Simulation summary

[MACE-MPA-0 (machine-learned potential)] monoclinic ordered In₀.₂₅Al₀.₇₅Sb₀.₂₅As₀.₇₅ [#8]: shear modulus (Hill average) = 27.90 GPa, Young's modulus (Hill average) = 72.88 GPa, Poisson's ratio (Hill average) = 0.306, Vickers hardness (empirical estimate) = 4.213 GPa, longitudinal speed of sound in a polycrystal = 4.816 km/s, transverse speed of sound in a polycrystal = 2.546 km/s
[r2SCAN meta-GGA] hexagonal BeY₂P₂S [#187]: formation energy = -1.26 eV per atom
[PET-MAD-S 1.6 (machine-learned potential)] epsilon-AuSn₂, ε_biax = +1.5% in the (001) plane: energy relative to the unstrained cell = 2.533 meV/atom, mean in-plane stress, positive in tension = 1.144 GPa
[GFN1-xTB (tight binding)] CaF2-type cobalt disilicide: energy relative to the Cmce structure = -58.47 meV/atom
[GGA-PBEsol] alpha-TiAu: volume = 16.4 Å³ per atom [experimental value: TiAu (Pm-3m): volume 17.23 Å³/atom (diffraction)]
[PET-MAD-S 1.6 (machine-learned potential)] Ga2BAs3 [P3m1], +1.2% biaxial strain in the (10-10) plane: volume = 20.0 Å³ per atom
[GGA-PBE] GeSi2O6 [C2], -2% uniaxial strain along [100] (remark: doubtful): hole mass (harmonic mean over directions) = 3.592 m_e
[GGA-PBEsol] monoclinic ordered GeS₀.₅Se₁.₅ [#5]: mean electron effective mass = 0.54 electron masses
[GGA-PBE] trigonal ordered InP₀.₅As₀.₅ [#156]: lowest optical phonon at the zone centre (negative if imaginary) = 36.13 cm⁻¹
[HSE06@PBE] orthorhombic Pb₂ZrSnO₆ (lead zirconium tin oxide) [#25]: calculated smallest direct gap = 3.923 eV
[GGA-PBEsol] D019 yttrium trialuminide [#194], ε_biax = -2.4% in the (0001) plane (remark: doubtful): energy relative to the unstrained cell = 11.12 meV/atom
[SevenNet-0 (machine-learned potential)] orthorhombic IGZO [#74]: volume = 12.1 Å³ per atom
[r2SCAN meta-GGA] monoclinic FeNbO₂Se₂ [#10], magnetic ordering: ferromagnetic: density of states within about 0.4 eV of the Fermi level = 0.333 states/eV per atom, spin polarisation near the Fermi level = -27.06 %, largest spin moment on one atom = 3.712 μB
[HSE06 hybrid DFT] zinc-blende SnC [F-43m]: calculated smallest direct gap = 1.610 eV
[DFT-LDA] rhombohedral ordered Cd₀.₅Zn₀.₅Se [#160]: volume = 24.6 Å³ per atom
[HSE06 hybrid DFT] tetragonal ordered Hf₀.₅Zr₀.₅O₂ [#123]: calculated smallest direct gap = 5.008 eV
[GGA-PBE] Li2TiWO6 [R3]: formation energy = -2.47 eV per atom
[TPSS] cubic BaTiO3 [Pm-3m], -2.4% uniaxial strain along [110] (remark: doubtful: the result may have an error that comes from the set-up or the analysis): mean electron effective mass = 0.58 electron masses [experimental value: BaTiO3 (P4mm): electron mass 6.5 m_e (n-type)]
[SevenNet-0 (machine-learned potential)] Mn3S2Te [P3m1] (remark: not the ground state): elastic constant C44 = 14.32 GPa, Poisson's ratio (Hill average) = 0.374, longitudinal speed of sound in a polycrystal = 4.404 km/s, transverse speed of sound in a polycrystal = 1.976 km/s, elastic Debye temperature = 226.0 K
[r2SCAN meta-GGA] trigonal WTaSSe₃ [#156]: density of states within about 0.2 eV of the Fermi level = 0.443 states/eV per atom
[GGA-PBE] orthorhombic ScNbH₂ (scandium niobium hydride) [#47], [100] axis strained by +2.4%, remaining dimensions unchanged (remark: without LO-TO splitting): highest zone-center phonon frequency = 1371 cm⁻¹
[PW91] rocksalt zinc telluride [#225]: density of states within about 0.2 eV of the Fermi level = 0.486 states/eV per atom, mean Fermi velocity = 6.629 10⁵ m/s
[PET-OMat-S (machine-learned potential)] rhombohedral CuBS₂ [#160] (remark: without LO-TO splitting): highest zone-center phonon frequency = 813 cm⁻¹
[GGA-PBE] tetragonal CoNi₂GeAl₂ [#99], -1.2% [110] uniaxial strain: lattice constant a = 2.890 Å, lattice constant c = 8.742 Å, density = 6.889 g/cm³, mean distance to the nearest neighbour = 2.484 Å, shortest distance from Ni to its first shell of neighbours = 2.492 Å, longest distance from Ni to its first shell of neighbours = 2.945 Å